We ran MACE-MPA-0 (machine-learned potential) on GaAl3Zn4As4O4 (P1) and found that its V/N is 17 Å³/atom.
When Cu3O (P-31m) (at 6 GPa) is calculated with HISS, the V/N is 11 Å³/atom.
When KCd2AlS4 (I-42m) is calculated with AM05, the V/N is 25 Å³/atom.
When Ta4V2N3 (C2/m) is calculated with r2SCAN, the V/N is 12 Å³/atom.
We ran PET-OMat-S (machine-learned potential) on Tl2HSCl (P4mm) and found that its V/N is 27 Å³/atom.
We ran vdW-DF-cx on NbF4 (niobium tetrafluoride) (I4/mmm) (-1% [100] uniaxial strain) and found that its V/N is 13 Å³/atom.
When AgK2SbO4 (I-4) (biaxially strained by +1% in the (001) plane) is calculated with HSE06, the V/N is 19 Å³/atom.
Measurements on VTe2 (C2/m) find a volume of 24.47 Å³/atom (diffraction). When VTe2 (P-3m1) is calculated with rVV10, the V/N is 27 Å³/atom.
When HgSnF6 (R-3) is calculated with PBEsol, the V/N is 16 Å³/atom.
When TaCrMn (Imma) is calculated with PBEsol, the V/N is 13 Å³/atom.
We ran r2SCAN on Mg2SrBr6 (P-62m) and found that its V/N is 27 Å³/atom.
We ran optB88-vdW on Zn4O3S (I-42m) (P = 8 GPa) and found that its V/N is 13 Å³/atom.
When Zn2CuPd (P4/mmm) is calculated with r2SCAN, the V/N is 13 Å³/atom.
When Co2SbAsS2 (P21) is calculated with r2SCAN+rVV10, the V/N is 15 Å³/atom.
We ran r2SCAN on SrNiAuCd (R3m) (+1.5% biaxial strain in the (11-20) plane) and found that its V/N is 24 Å³/atom.
When Ta2WMo (P4mm) is calculated with HSE06, the V/N is 17 Å³/atom.
In the lab, PbZrO3 (Pbam) shows a volume of 14.27 Å³/atom (100 K, diffraction). When PbZrO3 (Cm) is calculated with PBEsol, the V/N is 14 Å³/atom.
When N2S3O2 (C2/c) (P = 6 GPa) is calculated with LDA, the V/N is 13 Å³/atom.
When Rh10SnPb (C2/m) is calculated with r2SCAN+rVV10, the V/N is 15 Å³/atom.
We ran PBEsol on HfMgNa2Te4 (P2/m) and found that its V/N is 28 Å³/atom.
When CdAu2SiSe3Te (Cm) is calculated with r2SCAN, the V/N is 26 Å³/atom.
When Sn2Si3Ge3 (Pm) (-1% [001] uniaxial strain) is calculated with SevenNet-0 (machine-learned potential), the V/N is 25 Å³/atom.
When YInCu2O4 (R-3m) (1 + 1 superlattice) is calculated with SG4, the V/N is 14 Å³/atom.
We ran MS2 on TiNb2Si2 (P4/mbm) and found that its V/N is 15 Å³/atom.